Calculated properties

## cobalt nickel silicide (CoNi4Si10) (C2/m, no. 12), neutral cobalt antisite on the silicon site (Co_Si) (site 3 of 5), supercell of 45 atoms
DFT-r2SCAN results
mean outward shift of the defect site's first shell of neighbours: 0.119 Å
largest shift of a host atom: 0.142 Å

## Al4NP2Sb (Pmm2, no. 25)
DFT-PBEsol results
volume: 19.0 Å³ per atom

## yttrium iron fluoride (YFeF6), cobalt incorporated on the iron sublattice (Co_Fe) in a sheet, 16.7% Co substitution
DFT-HSE06 results
height between the outermost atoms: 2.534 Å
mean distance from the doped site to its 6 nearest neighbours: 1.921 Å
change in area per atom: -0.254 %

## ZrPd2Sb (P63/mmc), Ga substituting for Sb, 1 in 8
DFT-r2SCAN results
substitution energy: -0.33 eV

## NbRhAu (I4mm), (110) surface, 9.5 Å film
DFT-HSE06 results
density of states within about 0.2 eV of the Fermi level: 0.377 states/eV per atom

## Zr2MoRh (P4/mmm), neutral Rh vacancy, 32-atom cell, from the pure elements
DFT-PBEsol results
defect formation energy: 2.35 eV

## MnFe3Co3 intermetallic (Fmm2, no. 42), chromium incorporated on the manganese sublattice (Cr_Mn), 14.3% Cr substitution
DFT-r2SCAN results
remark: doubtful
density of states within about 0.4 eV of the Fermi level: 0.553 states/eV per atom
spin polarisation near the Fermi level: -42.56 %
net spin moment of the cell: 113.7 μB
largest spin moment on one atom: 3.289 μB

## orthorhombic magnesium germanium nitride (Pna2_1, no. 33), manganese incorporated on the magnesium sublattice (Mn_Mg), 1 of 8 replaced
DFT-HSE06 results
theoretical widest gap near the Fermi level: 3.352 eV
theoretical gap between filled and empty levels: 3.352 eV
net spin moment of the cell: 5 μB
largest spin moment on one atom: 4.225 μB
experimental value: MgGeN2 (Pna21): band gap = 4.28 eV (film, optical transmittance)